[SOGGA11] Ni₂ZrSc₃ (P4/mmm): formation energy = -0.33 eV per atom
[DFT (PBEsol)] CdMgSn₄Pb₂Te₈ (Fmmm): formation energy = -0.37 eV per atom
[AM05] Rh6SnPb (Cm) (remark: doubtful: it includes the strain energy of another functional's geometry): energy relative to the Cmmm order = -2.164 meV/atom
[HISS] As2OS2 (P4/nmm) (remark: doubtful: the k-points may have missed a band edge, or a crossing of bands): calculated band gap = 0.24 eV
[DFT (PBEsol)] IrGe (Pnma), at a pressure of 3 GPa: volume = 15.2 Å³ per atom; vs experiment: IrGe (Pnma) at ambient pressure: volume = 15.37 Å³/atom (diffraction)
[DFT-LDA] NbZnAgO₄ (I4̄), (001) in-plane biaxial strain of +1.5%: calculated smallest direct gap = 2.573 eV
[DFT (PBEsol)] NiRu₃ (I4/mmm), at a pressure of 2 GPa: density = 11.92 g/cm³, mean distance to the nearest neighbour = 2.586 Å, mean distance from the Ru site to its first shell of neighbours = 2.727 Å
[DFT (PBEsol)] Ni₂P (P4₂/mnm): volume = 13.4 Å³ per atom; vs experiment: Ni2P (P-62m): volume = 11.17 Å³/atom (diffraction)
[TM] MnTl₂F₆ (P3̄m1): magnetic moment = 0.33 μB per atom
[HSE12s] C₃H₉ClSi (P2₁/m): calculated band gap = 7.32 eV
[r²SCAN+D3(BJ)] IrAgCuBr₆ (R3), biaxially strained by +2.4% in the (0001) plane, cell otherwise fixed: density of states within about 0.2 eV of the Fermi level = 0.713 states/eV per atom, spin polarisation near the Fermi level = -74.96 %, largest spin moment on one atom = 0.379 μB, energy relative to the unstrained cell = 8.072 meV/atom, mean in-plane stress, positive in tension = 2.025 GPa
[SOGGA] Cu₅Au₄Co (P3m1): volume = 13.8 Å³ per atom
[DFT (PBEsol)] CaLaAuSSe2 (Cmcm), at 2 GPa: hole mass (harmonic mean over directions) = 0.802 m_e
[DFT (PBEsol)] FeLiS₂ (I4₁/amd): density of states within about 0.2 eV of the Fermi level = 0.832 states/eV per atom, spin polarisation near the Fermi level = -66.12 %, largest spin moment on one atom = 2.295 μB
[hybrid DFT (HSE06)] GaLaO₃ (Pm3̄m): calculated smallest direct gap = 5.029 eV, median energy of the optical transitions = 9.556 eV; vs experiment: GaLaO3 (Pnma): band gap = 4.4 eV
[PET-OMat-S (machine-learned potential)] Y₄P₃Bi (Cmmm): bulk modulus = 73 GPa
[WC] rock-salt BiLu, uniaxial strain ε = -0.5% along [001]: density of states within about 0.2 eV of the Fermi level = 0.152 states/eV per atom, mean Fermi velocity = 7.597 10⁵ m/s, energy relative to the unstrained cell = 0.378 meV/atom, uniaxial stress, positive in tension = -0.766 GPa
[DFT (r2SCAN)] Co₃Pu (R3̄m), biaxially strained by +1.5% in the (0001) plane, cell otherwise fixed: density of states within about 0.4 eV of the Fermi level = 1.676 states/eV per atom, spin polarisation near the Fermi level = -5.11 %, largest spin moment on one atom = 4.428 μB
[DFT (r2SCAN)] TiP-type HfAs: volume = 19.7 Å³ per atom
[DFT (r2SCAN)] Cd₂AgCu₃Si₂S₄Te₄ (C2): electron effective mass = 0.18 electron masses
[r²SCAN+D3(BJ)] PdPt₃Se₈ (R3̄m): density of states within about 0.4 eV of the Fermi level = 0.133 states/eV per atom
[DFT (r2SCAN)] Sc₃S₄ (Cmmm): density of states within about 0.2 eV of the Fermi level = 0.268 states/eV per atom, shear modulus (Hill average) = 54.81 GPa, Young's modulus (Hill average) = 133.0 GPa, Poisson's ratio (Hill average) = 0.213, longitudinal speed of sound in a polycrystal = 6.944 km/s, transverse speed of sound in a polycrystal = 4.192 km/s
[PBEsol+DMFT] O1-NiO₂, [11̄00] axis strained by +1.6%, remaining dimensions unchanged: largest lasting moment of a d shell in the paramagnet = 0.000 μB, largest instantaneous moment of a d shell = 1.195 μB
[AM05] L12 Pt₃Zr (remark: doubtful): mean Fermi velocity = 3.723 10⁵ m/s
[r²SCANh] wurtzite-stannite ZnCu₂SiSe₄, (010) in-plane biaxial strain of -1%: calculated smallest direct gap = 1.674 eV; vs experiment: unstrained ZnCu2SiSe4 (wurtz-stannite, Pmn21): smallest direct gap = 2.35 eV (300 K)
[DFT (r2SCAN)] ordered PbS₀.₈Se₀.₂ (I4/m): electron effective mass = 0.17 electron masses
[DFT (PBEsol)] RuZrSi₄C₆ (Pmm2): volume = 11.5 Å³ per atom
[PET-OMat-S (machine-learned potential)] NiTe₂ (Cmcm) (remark: doubtful: it includes the strain energy of another functional's geometry): energy relative to the R-3m structure = 14.66 meV/atom
[SevenNet-0 (machine-learned potential)] TaNbW2 (Pmmm), -1.5% biaxial strain in the (001) plane: volume = 16.9 Å³ per atom
[DFT (r2SCAN)] TlHg₂LiS₄ (I4̄2m): elastic constant C13 = 40.28 GPa, elastic constant C33 = 57.72 GPa, elastic constant C44 = 22.48 GPa, Poisson's ratio (Hill average) = 0.356, longitudinal speed of sound in a polycrystal = 3.228 km/s, transverse speed of sound in a polycrystal = 1.525 km/s
[DFT (PBEsol)] Ni₂MnAlC (P4/mmm): elastic constant C13 = 112.2 GPa, elastic constant C33 = 526.7 GPa, elastic constant C44 = 109.9 GPa, largest spin moment on one atom = 0.229 μB, Poisson's ratio (Hill average) = 0.280, longitudinal speed of sound in a polycrystal = 7.643 km/s
[MACE-MPA-0+D3(BJ) (machine-learned potential)] SnGe₅Se₁₂ (C2), uniaxial strain ε = -1% along [100]: volume = 28.5 Å³ per atom